Calculated properties

Task: estimate the PBE result for rhombohedral CMoNNb (space group R3m).
Answer: mean atomic volume 10.9 Å³/atom

Q: What does PBEsol give for hexagonal Ge2Pd6Si (space group P-6) (-2.4% biaxial strain in the (0001) plane)?
A: The DOS within ~0.2 eV of EF is 0.213 states/eV per atom, the strain energy is 6.259 meV per atom and the mean biaxial stress (tension positive) is -3.183 GPa.

Task: estimate the SCAN result for rhombohedral PtNi5Al2 intermetallic (space group R-3m) (at 6 GPa).
Answer: calculated Eg 0.00 eV

Q: What does TPSS give for hexagonal YNi5 intermetallic (space group P6/mmm) (+3% biaxial strain in the (0001) plane)?
A: The DOS within ~0.2 eV of EF is 1.006 states/eV per atom, the degree of spin polarisation around EF is -30.13 % and the highest spin moment of any atom is 0.361 μ_B.

Task: estimate the AM05 result for hexagonal chromium platinum arsenide CrPtAs (space group P-62m) (remark: doubtful: it includes the strain energy of another functional's geometry).
Answer: E_form -0.08 eV/atom

Task: estimate the PET-OMat-S (machine-learned potential) result for orthorhombic FeCoPtNi intermetallic (space group Pmmm) (-1% biaxial strain in the (001) plane).
Answer: mean atomic volume 12.3 Å³/atom

Q: What does PBE give for trigonal Hg2STe2Zn (space group P3m1)?
A: The E_form is -0.20 eV/atom.

In the lab, InP (F-43m) shows a volume of 25.41 Å³/atom (diffraction).
Q: What does PBE give for ZB InP?
A: The mean atomic volume is 26.3 Å³/atom.

Q: What does AM05 give for Hg3Zn5S8 (space group P3m1)?
A: The hole conductivity effective mass (directional harmonic mean) is 0.370 mₑ.

Task: estimate the SCAN result for cubic PbSi (space group F-43m).
Answer: mean atomic volume 29.3 Å³/atom

Task: estimate the r2SCAN result for Pt6AgIn (space group P4/mmm).
Answer: DOS within ~0.2 eV of EF 0.864 states/eV per atom

Q: What does r2SCAN give for B2SiV5 T2 phase (-0.8% biaxial strain in the (100) plane)?
A: The DOS within ~0.4 eV of EF is 0.426 states/eV per atom, the strain energy is 2.537 meV per atom and the mean biaxial stress (tension positive) is -4.520 GPa.

Q: What does r2SCAN give for Au3Zn (space group Pm-3m) (on the lattice of Au3Cd)?
A: The calculated Eg is 0.00 eV.

Task: estimate the PBE result for a sheet of BiGeSbTe4.
Answer: electron affinity 4.21 eV

Q: What does PBE give for monoclinic Al3As4B5N4 (space group Cm)?
A: The volumetric mass density is 3.567 g/cm3, the mean nearest-neighbour (NN) spacing is 1.770 Å, the lattice parameter a is 13.88 Å, the lattice constant b is 2.675 Å, the unit cell dimension c is 12.40 Å and the angle between the a and c axes of the conventional cell is 97.27 °.

Task: estimate the PBEsol result for Mg2ZnO3 (space group Pmmm) (at 3 GPa).
Answer: lattice parameter a 2.979 Å, lattice constant b 4.205 Å, unit cell dimension c 8.927 Å, volumetric mass density 4.811 g/cm3, mean nearest-neighbour (NN) spacing 2.096 Å and shortest O–X distance (X in the first shell) 2.077 Å

Q: What does PBEsol give for tetragonal scandium indium aluminum nitride Sc3InAl3N7 (space group I4mm) (+4.5% shear strain between [110] and [001]) (remark: doubtful: the gap is so narrow that the bands may be inverted)?
A: The hole conductivity effective mass (directional harmonic mean) is 0.526 mₑ.

Task: estimate the PBE+D3 result for tetragonal I2Li4Se2Sr (space group P4/mmm).
Answer: elastic modulus C13 16.41 GPa, elastic modulus C33 34.94 GPa, elastic modulus C44 8.40 GPa, ν_VRH 0.303, polycrystalline longitudinal elastic wave velocity vl 3.377 km/s and speed of sound (shear waves, polycrystal) 1.796 km/s

Q: What does GFN1-xTB (tight binding) give for monoclinic Mo3NbS7Se (space group Pm) (remark: doubtful: it relaxed to a cell whose proportions differ from the given one's by over 8%)?
A: The bulk modulus is 51 GPa.

Q: What does PBE give for trigonal indium aluminum phosphide In2AlP3 (space group P3m1) (+1% biaxial strain in the (11-20) plane)?
A: The mean atomic volume is 24.8 Å³/atom.

Experimentally, PbSe (Fm-3m) has a zone-centre TO phonon of 44 cm⁻¹ (300 K).
Q: What does LDA give for B1 PbSe (remark: without LO-TO splitting)?
A: The highest optical phonon frequency at Γ is 50 cm⁻¹.

Q: What does PET-OMat-S (machine-learned potential) give for VCoSi (space group P-62m) (remark: without LO-TO splitting)?
A: The highest optical phonon frequency at Γ is 454 cm⁻¹.

Q: What does PBEsol give for In4TeSeS2 (space group Pm)?
A: The lattice parameter a is 4.580 Å, the lattice constant b is 4.114 Å, the unit cell dimension c is 10.99 Å, the volumetric mass density is 5.851 g/cm3, the mean nearest-neighbour (NN) spacing is 2.603 Å and the angle between the a and c axes of the conventional cell is 90.50 °.

Task: estimate the PBE result for quadruple perovskite CaCu3Mn4O12 (space group Im-3).
Answer: highest spin moment of any atom 2.530 μ_B, DOS within ~0.4 eV of EF 0.217 states/eV per atom and degree of spin polarisation around EF 1.43 %

Q: What does PBEsol give for H2CdO2 (space group Cm) (-2% uniaxial strain along [100])?
A: The mean ε_trans is 0.751 %.

Task: estimate the HSE06 result for rhombohedral scandium indium gallium oxide Sc2InGaO6 (space group R3) (-2.25% uniaxial strain along [11-20]).
Answer: calculated lowest direct bandgap 4.887 eV

Q: What does PBEsol give for orthorhombic barium strontium copper oxide BaSrCu2O4 (space group Amm2) (+1.6% uniaxial strain along [100])?
A: The calculated Eg is 0.00 eV.

Q: What does PET-OMAD-S (machine-learned potential) give for monoclinic Sc2Nb2AuCu intermetallic (space group Cm)?
A: The lowest optical-branch frequency at the BZ center (negative for an imaginary mode) is 56.96 cm⁻¹.

Q: What does SevenNet-l3i5 (machine-learned potential) give for ScLuBiAlO6 (space group R3)?
A: The E_form is -2.75 eV/atom.

Q: What does PBE+D3 give for tetragonal Br2CsIPb (space group P4/mmm)?
A: The mean atomic volume is 44.7 Å³/atom.

Q: What does r2SCAN give for hexagonal ruthenium germanide RuGe (space group P6_3/mmc) (started as wurtzite)?
A: The mean atomic volume is 18.3 Å³/atom.

Task: estimate the RPBE result for a sheet of GeS2Se2Sn (remark: doubtful).
Answer: IP 6.14 eV